DFT results

Na₅H₄F [R-3m], -1% biaxial strain parallel to (0001); GGA-PBEsol; volume: 13.2 Å³ per atom
BaAl2O4 [P6322], +2.4% biaxial strain in the (0001) plane; rigid-ion Morse (force field); volume: 15.3 Å³ per atom; vs experiment: unstrained BaAl2O4 (P6322): volume = 14.88 Å³/atom (diffraction)